Simulation summary

tetragonal cadmium mercury selenide CdHg<sub>3</sub>Se<sub>4</sub> in I-42m, No. 121, As atom occupying a Se lattice site, 1 in 16
functional: r²SCAN
lattice parameter a: 6.167 Å
cell parameter along the c axis: 12.34 Å
mean dopant-site bond length (CN = 4): 2.575 Å
ΔV/V (per-atom volumes): -0.349 %

tetragonal Ni-Zn-Al compound Ni<sub>2</sub>ZnAl<sub>2</sub> in P4/mbm, No. 127
functional: GGA-PBEsol
DOS near E<sub>F</sub> (about ±0.4 eV): 0.256 states/eV per atom

monoclinic SnGeSe<sub>3</sub> in P2<sub>1</sub>/c, No. 14, nanosheet, 1 layer
functional: HSE
remark: doubtful: it includes the strain energy of another functional's geometry
formation energy: -0.36 eV per atom

W2S2SeTe in Cm
functional: r²SCAN
remark: doubtful: it includes the strain energy of another functional's geometry
formation energy: -0.59 eV per atom

monoclinic strontium copper indium sulfide SrCuInS<sub>3</sub> in P2<sub>1</sub>/m, No. 11
functional: r²SCAN
formation energy: -1.22 eV per atom

rhombohedral Mg-Ti-Pd-Zn compound MgTi<sub>2</sub>Pd<sub>4</sub>Zn in R-3m, No. 166, neutral vacancy on the Ti sublattice, 32-atom cell, from the pure elements
functional: r²SCAN+SOC
defect formation enthalpy ΔH<sub>f</sub>: 1.87 eV

tetragonal CuPS<sub>3</sub> in P4<sub>2</sub>/mnm, No. 136, Te atom occupying a S lattice site (2-fold site), 1 in 24
functional: HSE
calculated largest energy gap near the Fermi level: 1.823 eV
calculated energy gap between occupied and unoccupied states: 1.823 eV
experiment: undoped CuPS3 (P42/mnm): band gap 2.2 eV (298 K, UV-vis diffuse reflectance)

Sn2PtS6 in C2/m, sheet, 2 layers
functional: r²SCAN+D3(BJ)+SOC
energy of cleavage: 0.33 J/m²

TaNb3AsP3 in Cm
functional: LDA
DOS near E<sub>F</sub> (about ±0.4 eV): 0.256 states/eV per atom

Hf6IrSb2 in P31m, neutral Ir-on-Hf antisite (14-fold site), 27-atom cell
functional: GGA-PBEsol
DOS near E<sub>F</sub> (about ±0.4 eV): 0.661 states/eV per atom

monoclinic zirconium tantalum germanide Zr<sub>2</sub>Ta<sub>3</sub>Ge<sub>4</sub>(010) in P2<sub>1</sub>/c, No. 14, 3.5 Å film
functional: HSEsol
DOS near E<sub>F</sub> (about ±0.2 eV): 0.695 states/eV per atom

TbNi2P2 (100) surface in No. 139, 7.7 Å film
functional: HSE
vacuum work function: 3.86 eV

tetragonal Sc-Zr-Au compound Sc<sub>5</sub>ZrAu<sub>4</sub> in P4/mmm, No. 123
functional: r²SCAN+D3(BJ)
formation energy: -0.71 eV per atom

CaMgNi2In4 in Amm2, (010) surface, 6.3 Å film
functional: HSE
DOS near E<sub>F</sub> (about ±0.2 eV): 0.492 states/eV per atom

Ca3ZrPd4 in P4/mmm, (110) surface, 4.8 Å film
functional: HISS
vacuum work function: 2.97 eV

Zr2Ti2CrN5 in I4/mmm, neutral N vacancy (next to 1 Cr, 1 Ti and 4 Zr), 50-atom cell
functional: r²SCAN
average outward displacement of the defect's nearest neighbors: 0.027 Å
greatest distance moved by any host atom: 0.064 Å

tetragonal Fe-Rh-Zn compound Fe<sub>4</sub>Rh<sub>5</sub>Zn(110) in P4/mmm, No. 123, 8.4 Å film
functional: HISS
calculated electronic band gap: 0.00 eV

monoclinic Cd<sub>3</sub>ZnSSe<sub>3</sub> in Pm, No. 6, neutral vacancy on the Zn sublattice, 32-atom cell, from the pure elements
functional: optB88-vdW
remark: doubtful: it includes the strain energy of another functional's geometry
defect formation enthalpy ΔH<sub>f</sub>: 3.19 eV

Al5BN3As3 in P3m1, neutral B-on-Al antisite (site 1 of 5), 48-atom cell
functional: r²SCAN
greatest distance moved by any host atom: 0.424 Å

Cs2LiFeCl6 in Fm-3m, (110) surface, 14.1 Å film
functional: HSE
remark: not the ground state
largest local spin magnetic moment μ<sub>spin</sub>: 4.174 μ_B

NiAl3 in Pnma, Fe substituting for Al (3-fold site), 1 in 24
functional: GGA-PBEsol
DOS near E<sub>F</sub> (about ±0.4 eV): 0.368 states/eV per atom
spin polarization near the Fermi level: -9.81 %
total spin magnetic moment of the cell: 1.589 μ_B
largest local spin magnetic moment μ<sub>spin</sub>: 1.696 μ_B

rhombohedral Y<sub>2</sub>TeSe in R3m, No. 160, Br atom occupying a Se lattice site, 1 in 7
functional: rVV10
remark: doubtful
DOS near E<sub>F</sub> (about ±0.4 eV): 0.491 states/eV per atom

ZrTaC in P2/m
functional: PET-MAD-S 1.6 (machine-learned potential)
ΔE<sub>mix</sub> vs. P-3m1 Zr<sub>2</sub>C and P-3m1 Ta<sub>2</sub>C: 32.92 meV per atom

antifluorite Mg<sub>2</sub>Si, Zr atom occupying a Mg lattice site, 3.85% Zr
functional: HSE
calculated energy gap between occupied and unoccupied states: 0.000 eV

tetragonal BaZn<sub>2</sub>GeSi in I4mm, No. 107
functional: rVV10
DOS near E<sub>F</sub> (about ±0.4 eV): 0.207 states/eV per atom

rhombohedral In<sub>2</sub>O<sub>3</sub>, Li atom occupying an In lattice site, 25% Li
functional: r²SCAN
lattice parameter a: 5.465 Å
cell parameter along the c axis: 14.35 Å
mean dopant-site bond length (CN = 6): 2.206 Å
ΔV/V (per-atom volumes): -2.989 %

trigonal calcium platinum boride CaPt<sub>6</sub>B<sub>2</sub> in P-31m, No. 162, neutral C interstitial defect, 27-atom cell
functional: r²SCAN
DOS near E<sub>F</sub> (about ±0.4 eV): 0.250 states/eV per atom

rhombohedral Ti-Cu-Al compound Ti<sub>4</sub>CuAl<sub>3</sub>(11-20) in R3m, No. 160, 5.7 Å film
functional: r²SCAN
remark: doubtful: the cells may differ in a second way, such as a distortion that only some of them made, so their differences needn't come from the stated change
vacuum work function: 3.63 eV

hexagonal Mg-Rh-Pd-Ga compound Mg<sub>3</sub>RhPd<sub>2</sub>Ga<sub>3</sub> in P-62m, No. 189, Sn atom occupying a Mg lattice site, 1 in 9
functional: GGA-PBEsol
ΔE<sub>sub</sub>: 0.28 eV

MgHg4Te5 in Cm, In substituting for Hg (site 3 of 4), 1 in 12
functional: HSE
remark: doubtful: it includes the strain energy of another functional's geometry
ΔE<sub>sub</sub>: 0.19 eV

rhombohedral magnesium lead tin sulfide Mg<sub>2</sub>Pb<sub>2</sub>SnS<sub>5</sub> in R-3m, No. 166
functional: MACE-MPA-0 (machine-learned potential)
remark: without LO-TO splitting
top zone-centre optical mode: 329 cm^-1

thortveitite-type Ca<sub>2</sub>As<sub>2</sub>O<sub>7</sub>(110) in C2/m, No. 12, 5.5 Å film
functional: HSE
remark: doubtful: the cells may differ in a second way, such as a distortion that only some of them made, so their differences needn't come from the stated change
ionization potential: 7.88 eV